Calculated properties

* HfTi₃O₈ [Immm], +0.75% (001) biaxial strain: GLLB-SC calculated bandgap energy 4.0 eV
* Yb₃YNi₄Sb₄ [P4̄3m], pressurized to 12 GPa: DFT-LDA (remark: 4f moments left out) DOS near EF (about ±0.4 eV) 0.859 states/eV per atom, maximum local spin moment 0.000 Bohr magnetons, DOS spin polarization near EF -28.52 %
* SiGe [P3̄m1]: PBE0@PBE calculated bandgap energy 1.3 eV; vs experiment: Si0.5Ge0.5 (alloy, amorphous): optical gap = 1.45 eV (film, hydrogenated a-Si,Ge:H, about 50 at.% Ge, glow discharge, Tauc plot)
* SrYPd₄C₄ [F222]: DFT (PBEsol) DOS near EF (about ±0.2 eV) 0.453 states/eV per atom
* CdMn2ZnTe4 [Cm], +2% biaxial strain in the (001) plane: PBE+U maximum local spin moment 4.561 Bohr magnetons
* MnPbCl₆ [R3], in the MnGeCl₆ lattice: DFT-LDA magnetization M 0.4 μB/atom
* Pd2CuSn [P-6m2]: optB88-vdW (remark: doubtful: it includes the strain energy of another functional's geometry) ΔEf -0.2 eV/atom
* NbCu [R-3m]: DFT (PBEsol) mass density 8.728 g/cm³, average nearest-neighbor distance 2.722 Å, lattice constant a 2.722 Å, c lattice constant 13.91 Å, average Nb-site bond length (12 nearest neighbors) 2.762 Å
* BaZnAsF [P4/nmm]: vdW-DF-cx atomic volume 21 Å3/atom
* Li₄Cl₃Br [Cmmm]: DFT (PBE) lattice constant a 7.412 Å, lattice parameter b 10.47 Å, c lattice constant 3.708 Å, mass density 2.469 g/cm³, average nearest-neighbor distance 2.597 Å, smallest first-neighbour distance of chlorine 2.573 Å
* MgSiP₂ [R3̄m]: PET-MAD-S 1.6 (machine-learned potential) ΔEf -0.3 eV/atom
* CdHgS₂ [P3m1], in the CdHgSe₂ lattice: PET-OMat-S+D3(BJ) (machine-learned potential) B0 29 GPa
* In2Al3As5 [C2]: SevenNet-l3i5+D3(BJ) (machine-learned potential) atomic volume 25 Å3/atom
* S [P3121]: PBEsol0 calculated bandgap energy 3.4 eV; vs experiment: S (Fddd): band gap = 2.5 eV
* InYAl₂N₄ [P3m1]: GW (G₀W₀@PBE) calculated minimum vertical band gap 2.300 eV
* Au₄C₃ [R3̄m], pressurized to 2.5 GPa: DFT (PBE) atomic volume 15 Å3/atom
* arsenolite (As₂O₃) [Fd3̄m]: revTPSS calculated minimum vertical band gap 4.333 eV; vs experiment: band gap = 4.0 eV (senarmontite type)
* WNbSi2 [Immm]: DFT (PBE) DOS near EF (about ±0.2 eV) 0.552 states/eV per atom, Fermi velocity averaged over the Fermi surface 6.845 10⁵ m/s
* ScNbO₄ [P4̄m2]: SCAN calculated minimum vertical band gap 2.572 eV; vs experiment: ScNbO4 (monoclinic wolframite-type, P2/c): band gap = 4.8 eV (powder, UV-vis diffuse reflectance)
* ZrHfO₄ [P2₁/m]: DFT (PBE) (remark: doubtful: it includes the strain energy of another functional's geometry) ΔEf -3.5 eV/atom
* Sr2Pb2O3S [Fmm2]: rev-vdW-DF2 harmonic mean of the directional hole effective masses 0.312 m0
* CaZn₃O₄ [I4̄2m]: GLLB-SC CBM effective mass 0.34 m0
* ScZrCo₂In [Cmmm], pressurized to 5 GPa: DFT (PBE) DOS near EF (about ±0.2 eV) 1.030 states/eV per atom
* Pr₂V₂O₇ [Fd3̄m]: DFT (PBEsol) maximum local spin moment 1.785 Bohr magnetons